MgCuZnO3 (P3m1), (11-20) surface, 8.0 Å film
functional: GGA-PBEsol
theoretical VBM–CBM gap: 0.00 eV

KHg2 (Imma)
functional: GGA-PBEsol
cell volume per atom: 30.3 Å³/atom
experiment: volume = 30.55 Å³/atom (diffraction)

cuprous oxide(111) slab (Pn-3m, No. 224), 10.0 Å film
functional: vdW-DF-cx
remark: doubtful: it includes the strain energy of another functional's geometry
γ_surf: 1.07 J m⁻²

NaLiSiH6 (F-43m), (110) surface, 10.0 Å film
functional: rSCAN
CBM depth below vacuum: 2.79 eV

rhombohedral molybdenum disulfide, two-dimensional crystal, 3 layers
functional: LDA
remark: doubtful
CBM depth below vacuum: 4.45 eV
experiment: MoS2 (P63/mmc): electron affinity = 4 eV

ordered Sc0.875In0.125N (C2/m, No. 12), Li_i^{0} center, 32-atom cell, from the pure elements
functional: GGA-PBE
formation enthalpy: 2.60 eV

ordered Ga0.5Al0.5N(11-20) slab (P3m1, No. 156), 7.9 Å film
functional: GGA-PBE
ionisation energy: 5.70 eV

CeLaTe6 (Amm2), sheet, 1 layer
functional: PBE+D3(BJ)
work function: 4.79 eV